Q: What does LAK give for hexagonal TiN (P6̄2m, hexagonal)?
A: The average DOS within approximately ±0.4 eV of the Fermi level is 0.645 states/eV per atom.

Task: estimate the SevenNet-0 (machine-learned potential) result for orthorhombic PtSnS (Pca2₁, orthorhombic).
Answer: ΔEf -0.55 eV atom⁻¹

Q: What does DFT-r2SCAN give for monoclinic CuIrS₂ (C2/m, monoclinic) (remark: doubtful)?
A: The electron effective mass is 0.44 m0.

Task: estimate the rMS-RPBEl result for the neutral C interstitial (Cᵢ) in triclinic BaPt₂InSn (P1̄, triclinic) (vs. pure elements, 30 atoms/cell) (remark: doubtful: it includes the strain energy of another functional's geometry).
Answer: E_form 2.26 eV

Task: estimate the HISS result for a (001) slab of monoclinic Ti₂TaMo₆ (C2/m, monoclinic) (8.2 Å thick film).
Answer: computed bandgap 0.00 eV

Q: What does DFT-r2SCAN give for a neutral vanadium antisite on the Nb site in tetragonal Nb₂VPd₉ (P4/mmm, tetragonal) (24 atoms per supercell)?
A: The mean outward displacement of first-shell atoms from the defect site is 0.008 Å and the max. displacement of host atoms is 0.074 Å.

Task: estimate the DFT-PBEsol result for a (100) slab of orthorhombic Ti₃Ga (Pmmn, orthorhombic) (9.2 Å thick film).
Answer: work function Φ 4.39 eV

Q: What does DFT-PBEsol give for rhombohedral BiInMn₂O₆ (R3, rhombohedral)?
A: The largest local magnetic moment (spin contribution) is 3.650 μ_B.

Task: estimate the DFT-r2SCAN result for W-site Pb (Pb(W)) in alpha-WC (1/18 substitution).
Answer: ΔE_sub 8.00 eV

Task: estimate the DFT-PBEsol result for tetragonal MgLaYAg (P4mm, tetragonal).
Answer: average volume per atom 26.2 Å³/atom

Q: What does HSE12s give for a slab cut parallel to the (100) plane of HfTi₂Al₂ (about 7 Å thick, orientation given in the ordered crystal's axes, with indium in place of the outermost aluminum)?
A: The computed bandgap is 0.00 eV.

Q: What does DFT-PBEsol give for the (110) surface of Pt4PdAu (P4/mmm) (7.9 Å film)?
A: The average DOS within approximately ±0.2 eV of the Fermi level is 1.655 states/eV per atom.

Q: What does DD-RSH-CAM give for beta-TeO₃?
A: The computed width of the largest electronic gap close to EF is 3.902 eV and the computed electronic gap between occupied and empty levels is 3.902 eV.
Measurements on it find an optical gap of 3.1 eV (at an unstated temperature, by diffuse reflectance).

Q: What does DFT-PBEsol give for a neutral Cu vacancy (V(Cu)) (site 3 of 5) in orthorhombic AgCu₉ (Cmmm, orthorhombic) (50-atom simulation cell, Cu-rich chemical potentials)?
A: The E_form is 1.13 eV.

Q: What does TM give for Cs4Sb2O5 (Cm)?
A: The computed width of the largest electronic gap close to EF is 2.815 eV and the computed electronic gap between occupied and empty levels is 2.815 eV.

Task: estimate the PET-OMAD-S (machine-learned potential) result for the (001) surface of Nb5Ru6Pd (Immm) (12.7 Å film).
Answer: surface energy σ 2.59 J/m2

Task: estimate the DFT-r2SCAN result for the neutral H interstitial (Hᵢ) in monoclinic PdAu (C2/m, monoclinic) (36 atoms per supercell).
Answer: max. displacement of host atoms 0.072 Å

Q: What does DFT-r2SCAN give for Sr-site La (La(Sr)) in rhombohedral Sr₂Pt₃Sn (R3̄m, rhombohedral) (1/8 substitution)?
A: The ΔE_sub is -0.49 eV.

Q: What does DFT-HSE06 give for a (100) slab of monoclinic CaBiS₂Cl (C2/m, monoclinic) (13.2 Å thick film)?
A: The conduction band minimum below the vacuum level is 3.89 eV.

Q: What does DFT-HSE06 give for the (11-20) surface of HfTaB4 (P6/mmm) (4.7 Å film)?
A: The computed bandgap is 0.00 eV.

Task: estimate the HSE12 result for a (112̄0) slab of hexagonal ScVB₄ (P6/mmm, hexagonal) (4.5 Å thick film).
Answer: computed bandgap 0.00 eV

Q: What does MS-PBEl give for a neutral Lu vacancy in YLuSc2O6 (R3) (40-atom cell)?
A: The computed width of the largest electronic gap close to EF is 4.020 eV and the computed electronic gap between occupied and empty levels is 0.747 eV.

Q: What does DFT-PBEsol give for tetragonal CaIrNiP₂ (I4̄m2, tetragonal)?
A: The average volume per atom is 14.8 Å³/atom.

Q: What does SCAN+rVV10 give for trigonal SrLa₃Al₈ (P3m1, trigonal)?
A: The average DOS within approximately ±0.4 eV of the Fermi level is 0.575 states/eV per atom.